Calculated properties

We ran OFR2 on Na (Im-3m) and found that its a-axis lattice constant is 4.145 Å. When Na (Im-3m) is measured, a = 4.291 Å (cI2).
We ran GGA-PBEsol on CrBr3 (R-3) and found that its a-axis lattice constant is 6.289 Å and its lattice parameter c is 18.964 Å. Measurements on CrBr3 (R-3) find a = 6.302 Å (rhombohedral BiI3-type).
When Nd3Ga3Ge2O10S3 (P-62c) is calculated with GGA-PBE, the a-axis lattice constant is 10.170 Å and the lattice parameter c is 7.407 Å. When it is measured, a = 10.016, c = 7.337 Å (hexagonal, single crystal).
When anglesite (PbSO4) (Pnma) is calculated with rVV10, the a-axis lattice constant is 8.507 Å, the unit-cell parameter b is 5.456 Å and the lattice parameter c is 7.012 Å. As measured, it has a = 8.48 Å (synchrotron powder XRD, on the paper's own axes).
When gamma-CsPbI3 is calculated with HSE06+D3, the a-axis lattice constant is 8.973 Å, the unit-cell parameter b is 12.351 Å and the lattice parameter c is 8.140 Å. As measured, CsPbI3 (Pnma) has a = 10.455, b = 4.801, c = 17.773 Å (powder X-ray diffraction, on the paper's own axes).
We ran vdW-DF-cx on B2 YMg and found that its a-axis lattice constant is 3.772 Å. Measurements on YMg (Pm-3m) find a = 3.8 Å (cubic, phase in as-cast multiphase Mg-Ca-Mn-Zr-Y alloy, XRD).
When Ni2B (I4/mcm) is calculated with GGA-PBEsol, the a-axis lattice constant is 4.918 Å and the lattice parameter c is 4.211 Å. In experiments on it, a = 4.99, c = 4.244 Å (CuAl2 type).
When chlorargyrite (AgCl) is calculated with AM05, the a-axis lattice constant is 5.484 Å. In the lab, it shows a = 5.549 Å (298 K).
When cubic Dy2O3 is calculated with vdW-DF2, the a-axis lattice constant is 10.852 Å. Measurements on it find a = 10.65 Å (D5_3 (bixbyite type), diffraction).
We ran PBE0 on villiaumite (NaF) and found that its a-axis lattice constant is 4.636 Å. Measurements on it find a = 4.615 Å (rock salt, X-ray diffraction).
When LaPO4 (P2_1/c) is calculated with vdW-DF-cx, the a-axis lattice constant is 6.482 Å, the unit-cell parameter b is 7.068 Å, the lattice parameter c is 8.270 Å and the interaxial angle β is 126.52 deg. When LaPO4 (P21/c) is measured, a = 6.839, b = 7.075, c = 6.508 Å (monazite, P21/n setting, powder XRD, on the paper's own axes).
We ran r²SCAN0 on Ba2SmInTe5 (Cmc21) and found that its a-axis lattice constant is 4.578 Å, its unit-cell parameter b is 20.507 Å and its lattice parameter c is 14.332 Å. When Ba2SmInTe5 (Cmc21) is measured, a = 4.535, b = 20.151, c = 14.086 Å (153 K, diffraction, on the paper's own axes).